Calculations on V4Ga3Si5 in P1 with r2SCAN (remark: doubtful: the reference from which the result counts may be unsound) yield a formation energy referenced to the Fddd phases of VGa2 and VSi2 of -30.10 meV/atom.

Calculations on V2Se3SH2 in Pm with rev-vdW-DF2 (remark: doubtful) yield an average electron effective mass of 0.84 m0.

Calculations on Ca6Sn2NS in Fm-3m with PBEsol yield a D(E) averaged from about 0.4 eV below to about 0.4 eV above EF of 0.507 states/eV per atom.

Calculations on MgAuIn in F-43m with r2SCAN yield an atomic volume of 22 A^3/atom.

Calculations on the (100) surface of SrGeOSe2 in P212121 (7.0 Å film) with HISS (remark: doubtful: it includes the strain energy of another functional's geometry) yield a surface energy of 0.5 J m⁻².

With SevenNet-0 (machine-learned potential), we obtain for Ni2AuSn2Sb2 in R-3m an atomic volume of 21 A^3/atom.

With HSE03+SOC, we obtain for a Pt dopant on a Pd site in Cs2PdSb2 in C2/c (1 out of 6) a calculated largest spacing between adjacent energy levels near the Fermi level of 1.087 eV and a calculated HOMO-LUMO gap of 1.087 eV.

With PBEsol, we obtain for a neutral C vacancy (site 2 of 3) in Ti5TaC5 in P-1 (33-atom cell, from the pure elements) (remark: doubtful: it relaxed to a cell whose proportions differ from the given one's by over 8%) a formation energy E_f of 2.1 eV.

Calculations on a (010)-oriented surface of Pb3S2Se in P21/m (t_film = 8.4 Å) with HSE06 yield an IP of 5.0 eV.

Calculations on a film with its surfaces parallel to the (101) planes of Ta5Nb2 (around 10 Å thick, {710} surface in the parent cubic setting, substitutional V on the outermost Ta sites) with r2SCAN yield a workfunction of 3.6 eV.

With HSE12, we obtain for a (100)-oriented surface of MgZn2S2Te in Imm2 (t_film = 10.0 Å) (remark: doubtful: it includes the strain energy of another functional's geometry) a surface energy of 0.3 J m⁻².

Calculations on Pt3Cu4Al in R3m with PET-OMAD-S (machine-learned potential) yield a compression modulus of 182 GPa.

With PBEsol, we obtain for the (110) surface of RhPt4Al5 in P4/m (4.8 Å film) a surface energy of 1.9 J m⁻².

Calculations on SmNbO4 in C2/c with PBEsol yield a lattice parameter a of 7.087 Å, a cell length b of 11.03 Å, a cell parameter along the c axis of 5.095 Å, a ρ_calc of 6.763 g/cc, an average distance from each atom to its closest neighbor of 1.965 Å and a conventional unit cell angle β of 130.7 °. In the lab, SmNbO4 (C2/c) shows b = 11.18 Å (powder XRD, on the paper's own axes).

With r²SCAN+D3(BJ), we obtain for a neutral In monovacancy in ordered BaIn0.5Ga1.5 in Fmmm (24-atom supercell) a D(E) averaged from about 0.4 eV below to about 0.4 eV above EF of 0.549 states/eV per atom.

Calculations on BaAg2GeSe2S2 in Fmm2 with PBEsol yield an atomic volume of 24 A^3/atom.